{"formula": "Zr4InN2", "sg": "Cmcm", "case": "Zn substituting for In, 1 in 4", "xc": "PBEsol", "remark": "doubtful: it relaxed to a cell whose proportions differ from the given one's by over 8%", "average DOS within approximately ±0.4 eV of the Fermi level [states/eV per atom]": 0.390}
{"formula": "Na3TeF", "sg": "Pm-3m, no. 221", "case": "Te-site I, 1/8 substitution", "xc": "PBEsol", "remark": "doubtful", "optical reflectance for 589 nm light [%]": 14.13, "index of refraction at 589 nm": 2.155, "Im(ñ) at 589 nm": 0.290, "index of refraction at 193 nm": 1.438, "Im(ñ) at 193 nm": 1.974}
{"formula": "Nb6MoMn", "sg": "Cmmm, no. 65", "xc": "r2SCAN", "volume [Å3/atom]": 16.7}
{"formula": "InGa2AlAs4", "sg": "I-4, no. 82", "case": "neutral missing Ga atom (site 1 of 2), pure-element reservoirs, 32-atom supercell", "xc": "optB88-vdW", "remark": "doubtful: it includes the strain energy of another functional's geometry", "E_f [eV]": 3.02}
{"formula": "Hg2TeBr3", "sg": "P2_1/c, no. 14", "experiment": "band gap 2.03 eV (optical absorption edge)", "xc": "PBE0", "calculated largest spacing between adjacent energy levels near the Fermi level [eV]": 3.300, "calculated HOMO-LUMO energy gap ΔEHL [eV]": 3.300}
{"formula": "La3CoAl3Si2", "case": "(10-10) slab, ~12 Å thick, indexed on the ordered crystal's axes, outermost La replaced by Lu", "xc": "HSE06", "average DOS within approximately ±0.2 eV of the Fermi level [states/eV per atom]": 0.392}
{"formula": "(010) GaAlTe3 surface", "sg": "Cc, no. 9", "case": "film thickness 18.9 Å", "xc": "HSE06", "ionization energy [eV]": 5.42}
{"formula": "scheelite-type yttrium orthovanadate", "case": "vanadium-site Cd, 1/4 substitution", "experiment": "undoped YVO4 (I41/amd): band gap 3.7 eV (phosphor host, Eu activated)", "xc": "r2SCAN", "calculated largest spacing between adjacent energy levels near the Fermi level [eV]": 1.636, "calculated HOMO-LUMO energy gap ΔEHL [eV]": 0.000}
{"formula": "(110) Fe6CoPt2Ni surface", "sg": "P4mm, no. 99", "case": "film thickness 3.8 Å", "xc": "r2SCAN", "average nearest-neighbor distance [Å]": 2.447, "film thickness t from the outermost nuclear positions [Å]": 2.263, "shortest interatomic distance d_min [Å]": 2.379}
{"formula": "Ba2LaHfO6", "sg": "C2/m, no. 12", "case": "Hf-site Sc, 1/4 substitution", "xc": "r2SCAN", "energy of substitution [eV]": 3.34}
{"formula": "HfZrN2O", "sg": "I4mm", "case": "neutral N vacancy, 25-atom cell", "xc": "HSE06", "calculated largest spacing between adjacent energy levels near the Fermi level [eV]": 1.403, "calculated HOMO-LUMO energy gap ΔEHL [eV]": 0.000}
{"formula": "SrPd2In", "sg": "R-3m", "xc": "PBEsol", "bulk elastic modulus [GPa]": 55}
{"formula": "(100) RuRh2Pt surface", "sg": "I4/mmm, no. 139", "case": "film thickness 9.5 Å", "xc": "OFR2", "average DOS within approximately ±0.2 eV of the Fermi level [states/eV per atom]": 1.360}
{"formula": "(110) Hf5Mn4Ga surface", "sg": "P4/mmm, no. 123", "case": "film thickness 6.7 Å", "xc": "PBEsol", "work function [eV]": 4.41}
{"formula": "ScInS2", "sg": "R-3m", "case": "Cd substituting for In, 1 in 7", "xc": "LDA", "remark": "doubtful: it includes the strain energy of another functional's geometry", "energy of substitution [eV]": 0.76}
{"formula": "GeSi2C2Sn", "sg": "P63mc", "xc": "r²SCAN+SOC", "remark": "doubtful", "average DOS within approximately ±0.4 eV of the Fermi level [states/eV per atom]": 0.109}
{"formula": "(010) Ca2PbSnO6 surface", "sg": "P2_1/c, no. 14", "case": "film thickness 11.6 Å", "xc": "LDA", "calculated smallest valence-to-conduction band gap at the same k-point [eV]": 1.077}
{"formula": "Y5Pt2Ag", "sg": "I4/mcm, no. 140", "case": "neutral missing Pt atom, periodic cell with 32 atoms", "xc": "optB88-vdW", "average DOS within approximately ±0.4 eV of the Fermi level [states/eV per atom]": 1.136}
{"formula": "Cr2CuC", "sg": "Pmmn, no. 59", "xc": "HSE06", "remark": "doubtful: it includes the strain energy of another functional's geometry", "formation energy from the elements [eV atom⁻¹]": 0.66}
{"formula": "Ta4InSe4S4", "sg": "F-43m, no. 216", "xc": "TM", "remark": "doubtful: it includes the strain energy of another functional's geometry", "formation energy from the elements [eV atom⁻¹]": -0.91}
{"formula": "InGa2TeSe2", "sg": "Cm, no. 8", "case": "freestanding sheet, 1 monolayer", "xc": "r²SCAN+D3(BJ)", "remark": "doubtful", "electron affinity χ [eV]": 3.79}
{"formula": "HfZr3", "sg": "Pmm2, no. 25", "case": "neutral missing Zr atom (site 3 of 3), periodic cell with 32 atoms", "xc": "HSE06", "average DOS within approximately ±0.4 eV of the Fermi level [states/eV per atom]": 0.664}
{"formula": "AgBrCl", "sg": "Cm", "xc": "HSE06+D3(BJ)", "calculated band gap [eV]": 0.00}
{"formula": "MgV2O4", "sg": "R3m, no. 160", "case": "neutral missing Mg atom (6-fold site), periodic cell with 28 atoms", "xc": "PBEsol", "mean radial displacement of the defect's first coordination shell (positive outward) [Å]": 0.151, "greatest distance moved by any host atom [Å]": 0.182}